Simulation summary

Task: estimate the AM05 result for the (101̄0) surface of Bi₂PTi₆ [P6̄2m] (18.8 Å thick) (remark: doubtful: it includes the strain energy of another functional's geometry).
Answer: surface energy 1.25 J/m²

Q: What does r2SCAN give for CaCu₂Sr₂ [P4/mbm]?
A: The density of states within about 0.4 eV of the Fermi level is 0.621 states/eV per atom.

Task: estimate the r2SCAN+SOC result for orthorhombic BCr.
Answer: density of states within about 0.2 eV of the Fermi level 0.604 states/eV per atom

Experimentally, undoped CaCl2 (Pnnm) has a band gap of 10.5 eV (single crystal, XPS and quantum yield).
Q: What does HSE06 give for substitutional bismuth on the calcium site (Bi(Ca)) in α-PbO2-type CaCl₂ (1/8 substitution)?
A: The calculated widest gap near the Fermi level is 2.953 eV, the calculated gap between filled and empty levels is 1.754 eV, the net spin moment of the cell is 1 μB and the largest spin moment on one atom is 0.438 μB.

Q: What does r2SCAN give for Al₅CoRu₄ [P4/mmm]?
A: The volume is 12.9 Å³ per atom.

Task: estimate the r2SCAN+rVV10 result for substitutional tantalum on the calcium site (Ta(Ca)) in powellite (CaMoO₄) (1/4 substitution).
Answer: net spin moment of the cell 3 μB

Q: What does PBEsol give for a neutral Ti vacancy (next to 9 Al and 3 Ti) in Ti4NbAl5 [Cm] (30-atom cell)?
A: The density of states within about 0.4 eV of the Fermi level is 0.802 states/eV per atom.

Task: estimate the TASK result for K₂PdS₂ [Cmc2₁] (remark: doubtful).
Answer: hole mass (harmonic mean over directions) 1.621 m_e

Experiment gives Ni3Sn (Fm-3m) a volume of 13.37 Å³/atom (diffraction).
Q: What does PBEsol give for Ni3Sn [Pmmn]?
A: The volume is 12.4 Å³ per atom.

Task: estimate the rVV10 result for an ultrathin sheet of S₄Te₂W₃ [Cm] (2 ML).
Answer: cleavage energy 0.56 J/m²

Task: estimate the HSE12s result for the (010) surface of Pt4CuSn [C2/m] (9.4 Å film).
Answer: density of states within about 0.2 eV of the Fermi level 0.407 states/eV per atom

Q: What does PET-MAD-S 1.6 (machine-learned potential) give for Al₄MgPd₅ [P4/mmm]?
A: The bulk modulus is 127 GPa.